RbAlO2 (space group I-42d, no. 122); SevenNet-l3i5 (machine-learned potential); mean atomic volume: 16.0 Å^3/atom; vs measured: RbAlO2 (Fd-3m): volume 15.47 Å³/atom (diffraction)
Ti2AlC MAX phase (space group P63/mmc), Cd substituting for Ti, 1 in 16; BEEF-vdW; substitution energy: 3.77 eV
Ti2ZnAl3 (space group P63/mmc), (10-10) surface, 4.4 Å film; r2SCAN; specific surface energy: 1.73 J/m²
HfTe3 (space group P-1, no. 2); HSE12s; calculated band gap: 0.00 eV
breathing pyrochlore CuGaCr4S8, neutral antisite copper on the chromium sublattice, 28-atom cell; r2SCAN (remark: not the ground state); total spin moment per cell: 19.04 μB; maximum atom-resolved spin moment: 2.875 μB
Mg2LaSnGe (space group I4mm), (100) surface, 11.0 Å film; PBEsol; calculated band gap: 0.00 eV
Zr6AuSn (space group Pm-3, no. 200), cadmium incorporated on the tin sublattice, 1 in 4; r2SCAN; density of electronic states g(E) within roughly 0.4 eV on either side of the Fermi level: 0.840 states/eV per atom
WHfTiS6 (space group P312); LDA (remark: doubtful); energy of mixing ΔE_mix (reference states: WTi2S6 and WHf2S6, both in space group P-31m): 1.595 meV/atom